{"formula": "orthorhombic sodium bismuth sulfide (NaBiS2)", "sg": "#43", "case": "(010) surface, 5.8 Å thin film", "observed": "NaBiS2 (alloy, Fm-3m): band gap 1.4 eV (nanostructure, optical absorption)", "xc": "DFT-PBEsol", "theoretical minimum vertical band gap [eV]": 0.989}
{"formula": "rutile-type zirconium dioxide", "case": "(100) surface, 4.9 Å thin film", "observed": "bulk ZrO2 (monoclinic, P21/c): smallest direct gap 5.3 eV (electron energy loss spectroscopy)", "xc": "HSE06@PBE", "theoretical minimum vertical band gap [eV]": 6.119}
{"formula": "orthorhombic lithium aluminum bromide (LiAlBr4)", "sg": "#65", "xc": "DFT-PBEsol", "theoretical minimum vertical band gap [eV]": 2.412}
{"formula": "zinc(II) oxide (ZnO)", "case": "thin film exposing the (10-10) face, around 11 angstroms thick, outermost zinc swapped out for cadmium", "xc": "DFT (LDA)", "theoretical minimum vertical band gap [eV]": 0.331}
{"formula": "CuGaTe2", "sg": "R-3m", "case": "(11-20) surface, 4.0 Å film", "observed": "bulk CuGaTe2 (chalcopyrite, I-42d): band gap 1.24 eV", "xc": "DFT-PBE", "theoretical minimum vertical band gap [eV]": 1.527}
{"formula": "1T-tin(IV) selenide", "sg": "#164", "observed": "smallest direct gap 1.97 eV (CdI2 type, single crystal, 77 K, allowed direct transitions, optical absorption edge)", "xc": "r²SCAN+rVV10", "theoretical minimum vertical band gap [eV]": 1.199}
{"formula": "rhombohedral zinc silicon nitride (ZnSiN2)", "sg": "#160", "case": "(11-20) surface, 9.3 Å thin film", "xc": "GLLB-SC", "theoretical minimum vertical band gap [eV]": 2.635}
{"formula": "rhombohedral Hg2Zn3S5", "sg": "#160", "case": "(11-20) surface, 3.9 Å thin film", "xc": "DFT-r2SCAN", "theoretical minimum vertical band gap [eV]": 2.303}
{"formula": "orthorhombic Zn3S2Se", "sg": "#44", "case": "(100) surface, 7.7 Å thin film", "xc": "PBE+D4", "theoretical minimum vertical band gap [eV]": 2.346}
{"formula": "rhombohedral AgLiCl2", "sg": "#166", "case": "(10-10) surface, 8.6 Å thin film", "xc": "DFT-r2SCAN", "theoretical minimum vertical band gap [eV]": 2.435}
{"formula": "Ge2Si", "sg": "C2/c", "case": "(001) surface, 12.9 Å film, hydrogen-capped", "xc": "DFT-PBEsol", "theoretical minimum vertical band gap [eV]": 0.767}
{"formula": "α-stannous oxide", "sg": "#129", "case": "atomically thin sheet, 1L", "observed": "bulk SnO (P4/nmm): smallest direct gap 2.27 eV", "xc": "vdW-DF-cx", "theoretical minimum vertical band gap [eV]": 3.175}